| Formula | Symmetry | Case | Method | Remark | Result | measured |
|---|---|---|---|---|---|---|
| paraelectric lithium metaniobate | R-3c | - | HSE06@PBE | - | theoretical electronic band gap 4.54 eV | LiNbO3 (trigonal, R3c): band gap 4.0 eV |
| MnTl3Al2 | P321 | - | PBE | - | maximum site-projected spin moment 3.940 Bohr magnetons | - |
| KYTi2O6 | P4/mmm | - | PBE | - | V/N 11.8 Å³ per atom | - |
| Pt2Ni2GeSi3 | Pm | - | PBEsol | - | V/N 13.7 Å³ per atom | - |
| Na6Cl5Br | Cmmm | -1% biaxial strain in the (010) plane | PBE | - | d_max from Na to its first coordination shell 2.974 angstrom; strain along the (010) plane normal 0.499 % | - |
| potassium hafnium fluoride | C2/c | +1% (001) biaxial strain | PBEsol | - | unit cell dimension a 6.582 angstrom; b lattice parameter 11.51 angstrom; lattice parameter c 6.798 angstrom; ρ 4.779 g/cm^3; mean distance to the closest neighbouring atom 2.201 angstrom; shortest bond length from Hf to its first coordination sphere 2.031 angstrom | K2HfF6 (C2/c): a = 6.592, b = 11.485, c = 6.91 Å (diffraction, on the paper's own axes); unstrained K2HfF6 (C2/c): density 4.76 g/cm³ |
| HgMgSeTe | R3m | - | PBE | without LO-TO splitting | highest optical phonon frequency at Γ 272 cm-1 | - |
| PtAgPb | Imma | - | LDA | - | d_max from Pb to its first coordination shell 3.451 angstrom | - |
| Ag10Cu2Sn3Sb | Pm | +1.6% uniaxial strain along [010] | r²SCAN | - | d_max from Sn to its first coordination shell 3.057 angstrom; average transverse strain -0.636 % | - |
| RbW2O6 | Fd-3m | +1.6% biaxial strain in the (001) plane, other dimensions held | LDA | doubtful | energy relative to the unstrained structure 5.970 meV per atom | - |
| FeS2 | Pnnm | on the lattice of FeSe2 | r²SCAN | - | Hill shear modulus 72.65 GPa; VRH Young's modulus 147.7 GPa; VRH Poisson's ratio 0.016; longitudinal wave velocity of the polycrystalline aggregate 6.051 km/s; polycrystalline shear wave velocity 4.242 km/s | unstrained FeS2 (pyrite, Pa-3): shear modulus 132.5 GPa (isotropic polycrystalline average), Young's modulus 299.9 GPa, Poisson's ratio 0.15, longitudinal speed of sound 7910 m/s, transverse speed of sound 5.18 km/s (isotropic polycrystalline average) |
| magnesium tin nitride | P3m1 | lattice fixed to that of MgGeN2 | HSEsol | - | theoretical electronic band gap 1.32 eV | unstrained MgSnN2 (alloy, Fm-3m): band gap 2.3 eV |
| Ge2BiSbTe5 | P1 | P1 configuration, 56% heteroatomic pairs | r²SCAN | - | ΔE relative to the Cm configuration -0.817 meV per atom | - |
| Sn4GeS3Te2 | R3m | -0.5% (0001) biaxial strain | PET-OMAD-S (machine-learned potential) | - | energy relative to the unstrained structure 0.208 meV per atom; average in-plane normal stress (+ tensile, − compressive) -0.282 GPa | - |
| indium monophosphide | - | - | LDA | - | theoretical electronic band gap 0.59 eV | band gap 1.35 eV (300 K) |
| Li2VO3 | Cc | spins alternating (100) planes | r²SCANh | - | maximum site-projected spin moment 0.788 Bohr magnetons | - |